{"formula": "HfZrO4", "sg": "P-4m2", "case": "+1% biaxial strain in the (001) plane", "xc": "GW (G0W0@LDA)", "calculated smallest direct gap [eV]": 6.003}
{"formula": "W2S3Se", "case": "two-dimensional crystal", "xc": "PBEsol+SOC", "calculated smallest direct gap [eV]": 1.514}
{"formula": "GeSi2N4", "sg": "R3m", "case": "+3.6% biaxial strain in the (11-20) plane, other dimensions held", "xc": "HSE06@PBE", "calculated smallest direct gap [eV]": 3.523}
{"formula": "Sn2SrCaTi4O12", "sg": "I4/mmm", "xc": "DFT-PBEsol", "calculated smallest direct gap [eV]": 1.414}
{"formula": "Ba3ZrTi2O9", "sg": "Cmm2", "xc": "DFT-PBE", "calculated smallest direct gap [eV]": 2.425}
{"formula": "Cd2Ga2O5", "sg": "P-3m1", "case": "at 2 GPa", "xc": "DFT-PBEsol", "calculated smallest direct gap [eV]": 0.814}
{"formula": "forsterite (Mg2SiO4)", "sg": "Pnma", "case": "at 1.5 GPa", "xc": "HSE06@PBE", "calculated smallest direct gap [eV]": 6.717, "experiment": "Mg2SiO4 (forsterite, Pnma) at ambient pressure: optical gap = 7.5 eV (single crystal, onset of absorption, possibly excitonic, band gap may be higher, optical transmission)"}
{"formula": "wurtzite zinc oxide", "case": "at 20 GPa", "xc": "HSE06@PBE", "calculated smallest direct gap [eV]": 2.753, "experiment": "ZnO (P63mc) at ambient pressure: band gap = 3.4 eV (0 K)"}
{"formula": "Zn2SeTe", "sg": "P2", "xc": "HSE06@PBE", "calculated smallest direct gap [eV]": 1.296, "experiment": "ZnSe0.5Te0.5 (alloy, F-43m): band gap = 2.3 eV"}
{"formula": "alpha-silicon nitride", "xc": "GFN1-xTB (tight binding)", "calculated smallest direct gap [eV]": 5.183, "experiment": "optical gap = 5.6 eV (powder, diffuse reflectance edge)"}
{"formula": "altaite (lead telluride)", "case": "at 6 GPa", "xc": "GW (G0W0@PBE)", "calculated smallest direct gap [eV]": 0.584, "experiment": "PbTe (rocksalt, Fm-3m) at ambient pressure: smallest direct gap = 0.32 eV (300 K)"}
{"formula": "Al5BN6", "sg": "P3m1", "case": "at 10 GPa", "xc": "DFT (r2SCAN)", "calculated smallest direct gap [eV]": 5.097}